Calculations on CaGeC (P4/nmm, No. 129) with MACE-MPA-0 (machine-learned potential) yield an E_form of 0.19 eV per atom.

With HSE06 hybrid DFT, we obtain for MgScCu2 (P63/mmc, No. 194) (remark: doubtful: it includes the strain energy of another functional's geometry) an E_form of -0.18 eV per atom.

With HSE06 hybrid DFT, we obtain for ZnNiSb2 (P-3m1, No. 164) (remark: doubtful: it includes the strain energy of another functional's geometry) an E_form of -0.17 eV per atom.

Calculations on Ba2P (Fm-3m, No. 225) with GGA-PBEsol yield an E_form of -0.86 eV per atom.

Calculations on ScAgZrS4 (Imma, No. 74) with GGA-PBEsol yield an E_form of -1.44 eV per atom.

With vdW-DF-cx, we obtain for HfGeP (P4/nmm, No. 129) (remark: doubtful: it includes the strain energy of another functional's geometry) an E_form of -0.79 eV per atom.

Calculations on Rh2CuGa (Fm-3m) with DFT-LDA yield an E_form of -0.38 eV per atom.

In experiments on Zr2Si (I4/mcm), the formation enthalpy is -210 kJ/mol (298 K). With MACE-MPA-0 (machine-learned potential), we obtain for dizirconium silicide (Zr2Si) (I4/mcm, No. 140) an E_form of -0.78 eV per atom.

With SCAN+rVV10, we obtain for ZrSeS (Cm, No. 8) an E_form of -1.68 eV per atom.

Measurements on CaAg (Cmcm) find a formation enthalpy of -56 kJ/mol (alpha-TlI type, solution calorimetry). Calculations on CaAg (Cmcm) with PET-OMAD-S (machine-learned potential) yield an E_form of -0.31 eV per atom.

Calculations on GaB4As4Sb (I-4) with r2SCAN meta-GGA yield an E_form of -0.01 eV per atom.

With PET-MAD-S 1.6 (machine-learned potential), we obtain for ordered Zn0.5Hg0.5S (I-42d, No. 122) an E_form of -0.62 eV per atom.

With GGA-PBEsol, we obtain for HfTiSnO6 (P312, No. 149) an E_form of -2.70 eV per atom.

With r2SCAN+D3(BJ), we obtain for Zr2PdIn (P4/mmm, No. 123) an E_form of -0.53 eV per atom.

With GGA-PBEsol, we obtain for Si3C (Imm2, No. 44) an E_form of 0.42 eV per atom.

Calculations on AcCuSO6 (P312, No. 149) with r2SCAN meta-GGA yield an E_form of -1.68 eV per atom.

With GGA-PBEsol, we obtain for MoNi6Al (P4/mmm, No. 123) an E_form of -0.27 eV per atom.

Calculations on RaTe3 (P-421m, No. 113) with r2SCAN meta-GGA yield an E_form of -1.03 eV per atom.

With PET-OMAD-S (machine-learned potential), we obtain for Ta3Mo (Immm, No. 71) an E_form of -0.12 eV per atom.

With HSE06 hybrid DFT, we obtain for Sb2SO6 (C2/c, No. 15) (remark: doubtful: it includes the strain energy of another functional's geometry) an E_form of -1.28 eV per atom.

With r2SCAN+rVV10, we obtain for Ge3In2S6 (R3m, No. 160) an E_form of -0.49 eV per atom.

Calculations on HfNb3P4 (Pm-3m, No. 221) with GGA-PBEsol yield an E_form of -0.83 eV per atom.

With r2SCAN meta-GGA, we obtain for LaAgO (P4/nmm) an E_form of -2.12 eV per atom.

With HSE06 hybrid DFT, we obtain for Cu3Sn2 (C2/m, No. 12) (remark: doubtful: it includes the strain energy of another functional's geometry) an E_form of 0.09 eV per atom.

Calculations on PtAu (P4/nmm) with optB88-vdW yield an E_form of 0.03 eV per atom.

Calculations on InScMo2O8 (P-3m1) with GGA-PBEsol yield an E_form of -2.21 eV per atom.

With r2SCAN-L, we obtain for NiAlP (F-43m) an E_form of -0.50 eV per atom.

With PET-OMAD-S (machine-learned potential), we obtain for InGa5Sb6 (R3, No. 146) an E_form of -0.11 eV per atom.

In experiments on TaC (cubic, Fm-3m), the formation enthalpy is -142.7 kJ/mol (298 K). Calculations on tantalum carbide (TaC) (P-62m, No. 189) with optB86b-vdW yield an E_form of -0.17 eV per atom.

Calculations on Cu2MgSiSe2Te2 (Fmm2) with HSE06 hybrid DFT yield an E_form of -0.53 eV per atom.

With PET-MAD-S 1.6+D3(BJ) (machine-learned potential), we obtain for Cs2NaRhF6 (Fm-3m) an E_form of -2.70 eV per atom.

Calculations on TaCr7 (I4/mmm, No. 139) with r2SCAN meta-GGA (remark: doubtful: a missing or small moment may come from starting with too little spin, or none) yield an E_form of 0.28 eV per atom.